Crystal & Space group & System & lab value & Method & Remark & Result \\
\hline
α-quartz SiO₂ & P3₁21 & (0001) plane strained biaxially by -1.2% & unstrained SiO2 (P3121): volume 12.58 Å³/atom (diffraction) & BKS (force field) & - & volume per atom 12.5 Å³/atom \\
ThCr2Si2-type LaIr₂Si₂ & - & - & LaIr2Si2 (P4/nmm): band gap 0 eV (a metal, no gap) & WC & - & calculated band-gap energy 0.00 eV \\
WVC₂ & P-3m1 & - & - & GGA-PBEsol & - & electrical resistivity at 300 K 28.5 μΩ cm \\
ZnO & F-43m & (111) plane strained biaxially by +1.5% & unstrained ZnO (P63mc): volume 11.90 Å³/atom (293 K, diffraction) & PET-OMAD-S (machine-learned potential) & - & volume per atom 12.0 Å³/atom \\
rock-salt TiC & Fm-3m & -1.5% uniaxial strain along [111], other dimensions held & - & r²SCAN & - & near-Fermi-level density of states (DOS, window half-width ≈ 0.2 eV) 0.131 states/eV per atom; orientationally averaged unscreened plasma frequency 3.832 eV; ω_p (basal plane) 3.761 eV; intraband plasma energy for polarisation parallel to the c axis 3.969 eV; direction-averaged ρλ 23.20 10⁻¹⁶ Ω m²; in-plane ρλ product 24.49 10⁻¹⁶ Ω m² \\
InAlP2 & P-4m2 & - & - & GLLB-SC & - & electron effective mass m* 0.33 mₑ \\
CaBe2P2 & P-3m1 & - & - & HSE06@PBE & - & calculated E_g^dir 2.349 eV \\
LiPN₂ & I-42d & +2% [100] uniaxial strain & - & GGA-PBEsol & - & bulk elastic modulus 132 GPa \\
B2NP & P-4m2 & +1.5% uniaxial strain along [001] & - & r²SCAN & - & volume per atom 8.8 Å³/atom \\
delta-TiH2 & Fm-3m & at 2 GPa & - & GGA-PBEsol & without LO-TO splitting & highest phonon wavenumber at q = 0 (without LO–TO splitting) 1328 cm⁻¹ \\
B₂NAs & P-4m2 & - & - & r²SCAN & - & ΔE_f 0.02 eV/atom \\
H₂CdO₂ & P-3m1 & - & - & PBEsol+D3(BJ) & - & calculated E_g^dir 1.946 eV \\
In₂BPSb₂ & I-4m2 & - & - & GGA-PBEsol & - & ρ_calc 5.593 g/cm^3; mean nearest-neighbour (NN) spacing 2.457 Å; length of lattice vector a 4.089 Å; cell length c 18.28 Å; ⟨d_NN⟩ (B site, 4-fold coordination) 2.379 Å \\
ordered AlSb₀.₅P₀.₅ & R-3m & - & - & GGA-PBEsol & - & phonon resistivity ρ_ph perpendicular to c at T = 300 K 17.84 μΩ cm; phonon resistivity ρ_ph parallel to c at T = 300 K 19.88 μΩ cm; λ_ep 0.779; mean free path of electrons at 300 K 6.944 nm \\
CuRhAl₂ & P4/mmm & - & - & RPBE & - & ΔE_f -0.63 eV/atom \\
NaAlGe & P4/nmm & - & resistivity 300 μΩ cm (anti-PbFCl type, tetragonal, single crystal, in the basal plane, 300 K, four-terminal resistivity) & GGA-PBEsol & doubtful & electrical resistivity at 300 K 121.7 μΩ cm \\
B2 CoAl & Pm-3m & (111) plane strained biaxially by +0.75% & - & BLYP & - & volume per atom 12.1 Å³/atom \\
NbMoCN & P3m1 & - & - & GGA-PBEsol & - & volume per atom 10.5 Å³/atom \\
hcp Re & P63/mmc & - & a = 2.76 Å (hexagonal), density 21.03 g/cm³ (hcp) & GGA-PBEsol & - & length of lattice vector a 2.751 Å; cell length c 4.442 Å; ρ_calc 21.24 g/cm^3; mean nearest-neighbour (NN) spacing 2.730 Å \\
Mg3Sb2 & P-3m1 & - & a = 4.582, c = 7.244 Å (hexagonal), density 3.99 g/cm³ (hexagonal, 298 K) & GGA-PBEsol & - & length of lattice vector a 4.555 Å; cell length c 7.182 Å; ρ_calc 4.071 g/cm^3; mean nearest-neighbour (NN) spacing 2.877 Å; shortest Mg nearest-neighbour distance 2.825 Å; longest Mg bond length in the first coordination shell 3.246 Å \\
TiCu & P4/mmm & on the lattice of TiGa & - & GGA-PBEsol & - & near-Fermi-level density of states (DOS, window half-width ≈ 0.2 eV) 1.366 states/eV per atom; average Fermi velocity 3.491 10⁵ m/s; C11 77.59 GPa; C12 93.73 GPa; C13 81.19 GPa; C33 130.0 GPa \\
Zn2SSe & P-6m2 & - & - & revPBE & - & calculated E_g^dir 0.952 eV \\
hcp Y & P63/mmc & - & - & GGA-PBE & - & near-Fermi-level density of states (DOS, window half-width ≈ 0.2 eV) 1.986 states/eV per atom \\
Ir₃Ag & P4/mmm & - & - & PET-OMAD-S (machine-learned potential) & - & C44 112.5 GPa; Poisson's ratio (Voigt–Reuss–Hill average) 0.284; longitudinal sound speed in the polycrystalline material 4.713 km s⁻¹; polycrystalline transverse sound velocity 2.589 km s⁻¹; θ_D from elastic constants 350.8 K \\
GaSb & - & - & - & rev-vdW-DF2 & - & volume per atom 30.1 Å³/atom \\
InGaAlN₃ & P3m1 & -2.4% (0001) biaxial strain, out-of-plane dimension fixed & - & GGA-PBEsol & - & mean nearest-neighbour (NN) spacing 1.918 Å; shortest In nearest-neighbour distance 2.057 Å; longest In bond length in the first coordination shell 2.145 Å \\
half-Heusler HfPtGe & F-43m & +2.4% uniaxial strain along [001], other dimensions held & - & GGA-PBEsol & doubtful & electron effective mass m* 0.26 mₑ \\
Mg3ZnO4 & Pm-3m & - & - & rigid-ion Morse (force field) & - & alloy formation enthalpy from the Fm-3m parent compounds MgO and ZnO 2.529 meV per atom \\
HfWSi & P3m1 & - & - & PET-MAD-S 1.6 (machine-learned potential) & - & volume per atom 17.7 Å³/atom \\
CaZn₂P₂ & P-3m1 & - & - & GGA-PBE & - & electron effective mass m* 0.33 mₑ \\
TaVC₂ & P-3m1 & - & - & r²SCAN & - & direction-averaged ρλ 10.44 10⁻¹⁶ Ω m²; in-plane ρλ product 12.83 10⁻¹⁶ Ω m²; c-axis resistivity scaling figure of merit (ρ_0λ) 7.599 10⁻¹⁶ Ω m²; Poisson's ratio (Voigt–Reuss–Hill average) 0.241; longitudinal sound speed in the polycrystalline material 7.348 km s⁻¹; polycrystalline transverse sound velocity 4.295 km s⁻¹ \\
HfZrTiN₃ & I4mm & - & - & GGA-PBEsol & without LO-TO splitting & highest phonon wavenumber at q = 0 (without LO–TO splitting) 626 cm⁻¹ \\